{"compound": "TiIrO4", "space_group": "P21/c", "system": "-1% uniaxial strain along [001]", "method": "DFT-PBEsol", "density of states N(E) averaged over approximately EF ± 0.4 eV [states/eV per atom]": 0.380, "strain energy [meV per atom]": 0.622, "uniaxial normal stress (compression negative) [GPa]": -1.748}
{"compound": "Nb3WNi4Si4", "space_group": "Pm", "system": "-1.6% biaxial strain in the (001) plane", "method": "DFT-PBEsol", "density of states N(E) averaged over approximately EF ± 0.4 eV [states/eV per atom]": 0.576, "strain energy [meV per atom]": 8.505, "average in-plane stress (tensile positive) [GPa]": -6.352}
{"compound": "WTiMo2Te8", "space_group": "P3m1", "method": "DFT (LDA)", "density of states N(E) averaged over approximately EF ± 0.4 eV [states/eV per atom]": 0.311}
{"compound": "HfTiOs2As2", "space_group": "Amm2", "method": "DFT (LDA)", "remark": "doubtful: the average over energy may be far from the value at the Fermi level itself, and can even change the other way", "density of states N(E) averaged over approximately EF ± 0.4 eV [states/eV per atom]": 0.571}
{"compound": "LaThRu6B4", "space_group": "P6/mmm", "system": "-3% biaxial strain in the (10-10) plane", "method": "DFT-PBEsol", "density of states N(E) averaged over approximately EF ± 0.4 eV [states/eV per atom]": 0.695, "strain energy [meV per atom]": 31.78, "average in-plane stress (tensile positive) [GPa]": -13.21}
{"compound": "Ba4Mg2In2Si3Ge", "space_group": "Fmm2", "method": "DFT-r2SCAN", "density of states N(E) averaged over approximately EF ± 0.4 eV [states/eV per atom]": 0.422}
{"compound": "Fe5NiO8", "space_group": "R-3m", "system": "+0.5% biaxial strain in the (0001) plane", "method": "DFT (LDA)", "remark": "not the ground state; doubtful: the cells may be in different spin or electronic states, so their differences needn't come from the stated change", "density of states N(E) averaged over approximately EF ± 0.4 eV [states/eV per atom]": 1.193, "spin polarisation in the vicinity of the Fermi level [%]": -18.22, "largest local spin magnetic moment μ_spin [Bohr magnetons]": 3.681}
{"compound": "VAl5", "space_group": "R-3c", "system": "+2% biaxial strain in the (0001) plane", "method": "DFT (LDA)", "density of states N(E) averaged over approximately EF ± 0.4 eV [states/eV per atom]": 0.378}
{"compound": "NbAl5", "space_group": "P6322", "method": "AM05", "remark": "doubtful", "density of states N(E) averaged over approximately EF ± 0.4 eV [states/eV per atom]": 0.497}
{"compound": "NbSiC2", "space_group": "P3m1", "method": "DFT-r2SCAN", "density of states N(E) averaged over approximately EF ± 0.4 eV [states/eV per atom]": 0.341}
{"compound": "Ag2GeO3", "space_group": "Cmc21", "system": "on the lattice of Na2GeO3", "method": "DFT-PBEsol", "remark": "doubtful", "density of states N(E) averaged over approximately EF ± 0.4 eV [states/eV per atom]": 0.062}
{"compound": "TiFe6Ge6", "space_group": "P6/mmm", "method": "DFT-PBE", "density of states N(E) averaged over approximately EF ± 0.4 eV [states/eV per atom]": 0.880, "spin polarisation in the vicinity of the Fermi level [%]": -16.76, "largest local spin magnetic moment μ_spin [Bohr magnetons]": 1.852, "experiment": "ordered moment = 1.68 μB (for Fe, 2 K, powder neutron diffraction)"}
{"compound": "FeSe", "space_group": "Cmme", "system": "-1.5% uniaxial strain along [010]", "method": "rev-vdW-DF2", "density of states N(E) averaged over approximately EF ± 0.4 eV [states/eV per atom]": 0.679, "largest local spin magnetic moment μ_spin [Bohr magnetons]": 1.344, "strain energy [meV per atom]": 1.806, "uniaxial normal stress (compression negative) [GPa]": -2.083}
{"compound": "WSn3Se3Te5", "space_group": "P3m1", "method": "DFT-PBE", "density of states N(E) averaged over approximately EF ± 0.4 eV [states/eV per atom]": 0.520}
{"compound": "Nb3ReS4Se4", "space_group": "P3m1", "system": "+2% biaxial strain in the (0001) plane, other dimensions held", "method": "GFN1-xTB (tight binding)", "remark": "doubtful: it relaxed to a cell whose proportions differ from the given one's by over 8%", "density of states N(E) averaged over approximately EF ± 0.4 eV [states/eV per atom]": 0.921, "strain energy [meV per atom]": 5.198, "average in-plane stress (tensile positive) [GPa]": 2.169}
{"compound": "ScMn2 Laves phase", "method": "DFT-r2SCAN", "density of states N(E) averaged over approximately EF ± 0.4 eV [states/eV per atom]": 1.049}
{"compound": "NbMoV2O8", "space_group": "Pmmm", "method": "DFT-PBE", "density of states N(E) averaged over approximately EF ± 0.4 eV [states/eV per atom]": 0.517, "spin polarisation in the vicinity of the Fermi level [%]": 60.99, "largest local spin magnetic moment μ_spin [Bohr magnetons]": 1.569}
{"compound": "W2B", "space_group": "Pbcn", "method": "DFT-r2SCAN", "density of states N(E) averaged over approximately EF ± 0.4 eV [states/eV per atom]": 0.390}
{"compound": "GeSi5C5Sn", "space_group": "Pm", "system": "+2% biaxial strain in the (001) plane, other dimensions held", "method": "DFT-r2SCAN", "density of states N(E) averaged over approximately EF ± 0.4 eV [states/eV per atom]": 0.096}
{"compound": "AgSe", "space_group": "Fm-3m", "method": "DFT-PBE", "remark": "doubtful", "density of states N(E) averaged over approximately EF ± 0.4 eV [states/eV per atom]": 0.472}
{"compound": "HfNbTi2O8", "space_group": "P422", "method": "DFT-PBE", "remark": "doubtful", "density of states N(E) averaged over approximately EF ± 0.4 eV [states/eV per atom]": 0.307, "spin polarisation in the vicinity of the Fermi level [%]": 67.33}
{"compound": "ordered In0.5Al0.5MnSn", "space_group": "P4mm", "system": "spins ferromagnetic", "method": "DFT-PBEsol", "density of states N(E) averaged over approximately EF ± 0.4 eV [states/eV per atom]": 0.618, "spin polarisation in the vicinity of the Fermi level [%]": -21.04, "largest local spin magnetic moment μ_spin [Bohr magnetons]": 2.917}
{"compound": "Ga6N5P", "space_group": "P3m1", "method": "DFT-PBEsol", "density of states N(E) averaged over approximately EF ± 0.4 eV [states/eV per atom]": 0.051}
{"compound": "TlTi5Se8", "space_group": "C2/m", "method": "DFT (LDA)", "density of states N(E) averaged over approximately EF ± 0.4 eV [states/eV per atom]": 0.649}
{"compound": "Nb4Zn3Al6Si3", "space_group": "Pmm2", "method": "DFT (LDA)", "density of states N(E) averaged over approximately EF ± 0.4 eV [states/eV per atom]": 0.277}
{"compound": "ordered PtGe0.25Si0.75", "space_group": "Cmc21", "system": "-1% biaxial strain in the (001) plane", "method": "DFT-PBE", "density of states N(E) averaged over approximately EF ± 0.4 eV [states/eV per atom]": 0.257, "strain energy [meV per atom]": 2.502, "average in-plane stress (tensile positive) [GPa]": -2.494}
{"compound": "Pt3Zn7", "space_group": "Im-3m", "method": "PW91", "density of states N(E) averaged over approximately EF ± 0.4 eV [states/eV per atom]": 0.352}
{"compound": "La5AgPb3", "space_group": "P63/mcm", "system": "+0.8% biaxial strain in the (10-10) plane", "method": "DFT-r2SCAN", "density of states N(E) averaged over approximately EF ± 0.4 eV [states/eV per atom]": 0.857, "strain energy [meV per atom]": 0.905, "average in-plane stress (tensile positive) [GPa]": 0.580}
{"compound": "Mo3VS4Se4", "space_group": "P3m1", "system": "-0.5% biaxial strain in the (0001) plane", "method": "PBE+D3(BJ)", "density of states N(E) averaged over approximately EF ± 0.4 eV [states/eV per atom]": 0.146, "spin polarisation in the vicinity of the Fermi level [%]": -17.60, "largest local spin magnetic moment μ_spin [Bohr magnetons]": 0.757, "strain energy [meV per atom]": 0.712, "average in-plane stress (tensile positive) [GPa]": -1.209}
{"compound": "SrSn2", "space_group": "P4332", "method": "PBE+D3(BJ)", "density of states N(E) averaged over approximately EF ± 0.4 eV [states/eV per atom]": 0.267}
{"compound": "MgBi2O5", "space_group": "Cmcm", "method": "SCAN", "density of states N(E) averaged over approximately EF ± 0.4 eV [states/eV per atom]": 0.290}
{"compound": "DyMnSi", "space_group": "Pnma", "method": "DFT-PBE", "remark": "doubtful", "density of states N(E) averaged over approximately EF ± 0.4 eV [states/eV per atom]": 1.954, "spin polarisation in the vicinity of the Fermi level [%]": -72.03}